{"formula": "orthorhombic Cs4SeSnTe3", "sg": "Pnma, #62", "xc": "an optimally tuned hybrid with spin-orbit coupling", "calculated band gap [eV]": 2.98}
{"formula": "tetragonal BeMgTe2", "sg": "I-42d, #122", "xc": "r²SCAN+rVV10", "magnetic moment [μB/atom]": 0.00}
{"formula": "Ag2HgSnTe2Se2", "sg": "C2", "xc": "HSE06 hybrid DFT", "calculated least direct gap [eV]": 0.45}
{"formula": "rhombohedral Ba3O9Sc4", "sg": "R-3, #148", "xc": "r2SCAN meta-GGA", "bulk modulus [GPa]": 132}
{"formula": "orthorhombic IrSc3", "sg": "Cmcm, #63", "xc": "r2SCAN meta-GGA", "formation energy [eV/atom]": -0.63}
{"formula": "orthorhombic H21Li21Pd16", "sg": "Pmmm, #47", "xc": "r2SCAN meta-GGA", "formation energy [eV/atom]": -0.40}
{"formula": "BaPtSb", "sg": "I41md", "case": "neutral Ba vacancy, Ba-rich", "xc": "r2SCAN meta-GGA", "formation energy [eV]": 4.26}
{"formula": "cubic Cd(100) surface", "sg": "Fm-3m, #225", "xc": "r2SCAN meta-GGA", "surface energy [J/m2]": 0.67, "lab value": "Cd (phase not stated): mean surface energy = 0.67 J/m² (573 K)"}
{"formula": "monoclinic Se13Ta10Te5", "sg": "Cm, #8", "xc": "r²SCAN+rVV10", "largest atomic moment [μB]": 1.09, "magnetisation [T]": 0.00, "size of the spin polarisation at Fermi level [%]": 0.00, "lead of parallel spins over the best other order [meV per magnetic atom]": -4}
{"formula": "SmIrIn", "sg": "Pnma", "case": "(210) surface", "xc": "RPBE", "adsorption energy of C by RPBE [eV]": 2.82}
{"formula": "orthorhombic Cs2O4Te(010) surface", "sg": "Pnma, #62", "xc": "r2SCAN meta-GGA", "surface energy [J/m2]": 0.22}
{"formula": "orthorhombic As4Ho3O16Tl(010) surface", "sg": "Pmmn, #59", "xc": "band alignment in G0W0 (on r²SCAN's bands)", "remark": "4f levels left out", "ionisation energy by G0W0 [eV]": 9.74, "electron affinity by G0W0 at the most stable face [eV]": 4.82}
{"formula": "SnSi9", "sg": "C2/m", "xc": "r2SCAN meta-GGA", "formation energy [eV/atom]": 0.05}
{"formula": "monoclinic Na2S3Sn", "sg": "C2/m, #12", "xc": "r2SCAN meta-GGA", "density [g/cm³]": 3.42, "cohesive energy [eV/atom]": 3.40, "lab value": "Na2S3Sn (α (low-temperature), monoclinic, C2/c): density = 3.43 g/cm³ (calculated from X-ray cell)"}
{"formula": "orthorhombic LaN2Y(110) surface", "sg": "Pna21, #33", "xc": "r2SCAN meta-GGA", "surface energy [J/m2]": 1.01}
{"formula": "monoclinic S5TeW3", "sg": "Cm, #8", "xc": "r²SCAN+rVV10", "density [g/cm³]": 7.91, "energy above competing phases [meV/atom]": 24, "cohesive energy [eV/atom]": 5.52}
{"formula": "tetragonal GaNaSe2(110) surface", "sg": "I-42d, #122", "xc": "r²SCAN+rVV10", "ionization potential [eV]": 5.68}
{"formula": "BeInAl2AsSe4", "sg": "P1", "xc": "r²SCAN+rVV10", "magnetic moment [μB/atom]": 0.00}
{"formula": "tetragonal AlCaFO4Sr2(101) surface", "sg": "P4/mbm, #127", "xc": "r2SCAN meta-GGA", "surface energy [J/m2]": 1.01}
{"formula": "monoclinic As7Ba8Cu4NO32", "sg": "Pm, #6", "xc": "r²SCAN+U", "density [g/cm³]": 4.54, "energy above competing phases [meV/atom]": 49}
{"formula": "Mg3WO6", "sg": "R3", "xc": "HSE06, of the electrons alone, at long wavelengths", "birefringence": 0.021, "refractive index": 1.909}
{"formula": "monoclinic CuInMg2Se4", "sg": "Cm, #8", "xc": "r²SCAN+rVV10", "shear modulus [GPa]": 18, "Young's modulus [GPa]": 49}
{"formula": "orthorhombic Ac3AgS2(101) surface", "sg": "Cmcm, #63", "xc": "r²SCAN+rVV10", "surface energy [J/m2]": 0.80}
{"formula": "tetragonal MoPt5Si(112) surface", "sg": "P4/mmm, #123", "xc": "r2SCAN meta-GGA", "work function [eV]": 5.29}
{"formula": "monoclinic HgO6V2", "sg": "C2/m, #12", "xc": "r²SCAN+U", "volume [Å³/atom]": 12.6, "lab value": "HgO6V2 (Pbca): volume = 11.69 Å³/atom (293 K, diffraction)"}
{"formula": "CoPt2Zn", "sg": "P4/mmm", "xc": "r2SCAN meta-GGA", "shear modulus [GPa]": 73, "Young's modulus [GPa]": 195}
{"formula": "monoclinic F16Hf3MoO2Te3", "sg": "C2, #5", "xc": "r²SCAN+D4", "magnetic moment [μB/atom]": 0.00}
{"formula": "Bi2ThO4S", "sg": "P2/m", "xc": "HSE06 hybrid DFT", "calculated band gap [eV]": 1.51}
{"formula": "tetragonal SbVW", "sg": "I4/mmm, #139", "xc": "r2SCAN meta-GGA", "volume [Å³/atom]": 19.6}
{"formula": "Ni2B", "sg": "I4/mcm", "case": "(332) surface, no spin", "xc": "r2SCAN meta-GGA", "work function [eV]": 5.06}
{"formula": "Heusler Co2NbAl", "sg": "Fm-3m", "xc": "r2SCAN meta-GGA", "volume [Å³/atom]": 13.1}
{"formula": "monoclinic O5SbU", "sg": "C2/c, #15", "xc": "r²SCAN+U", "calculated band gap [eV]": 1.94}